Within DFT-HSE06, Ba₂SnSi₂O₈ (No. 100) is found to have a theoretical energy band gap of 4.78 eV.
Within PBE0@PBE, CdZnMo₂O₈ (No. 3) (under biaxial strain of +1.6% in the (100) plane, other dimensions fixed) is found to have a theoretical smallest direct gap of 4.766 eV.
berndtite (SnS₂) (No. 164) (-0.5% strain applied along the [1-100] axis) was studied in PBE+D3(BJ), where its a-axis length equals 3.655 Å, its c equals 5.809 Å, its theoretical density equals 4.504 g cm⁻³, its mean nearest-neighbour (NN) spacing equals 2.576 Å, its d_min(Sn–first shell) equals 2.576 Å and its longest Sn–X distance (X = first-shell neighbor) equals 2.583 Å. Experiment gives unstrained SnS2 (berndtite, P-3m1) a density of 4.5 g/cm³ (synthetic). Experiment gives unstrained SnS2 (trigonal layered, P-3m1) a = 3.646, c = 5.893 Å (single crystal, single-crystal XRD).
ordered Ga₀.₇₅Al₀.₂₅Sb (No. 8) was studied in DFT-PBEsol, where its atomic volume equals 28.7 Å³ per atom.
YCu₂Lu (No. 225) was studied in SevenNet-l3i5 (machine-learned potential), where its atomic volume equals 20.2 Å³ per atom.
GeBi₃SbS₇ (No. 156) (under biaxial strain of -3% in the (0001) plane) was studied in WC, where its me* equals 0.22 mₑ.
Within SCAN, WMoO6 (Cmcm) (Cmcm order with 67% unlike pairs) (remark: doubtful: it includes the strain energy of another functional's geometry) is found to have a total-energy difference E − E(ordered Pmm2) of 1.462 meV/atom.
rhombohedral KNbO3 (R3m) was studied in DFT-PBE, where its theoretical density equals 4.470 g cm⁻³, its mean nearest-neighbour (NN) spacing equals 2.070 Å, its a-axis length equals 5.730 Å, its c equals 7.054 Å and its ⟨dNN⟩ (K site, 6-fold coordination) equals 2.823 Å. When KNbO3 (orthorhombic, Amm2) is measured, the density is 4.621 g/cm³ (single crystal).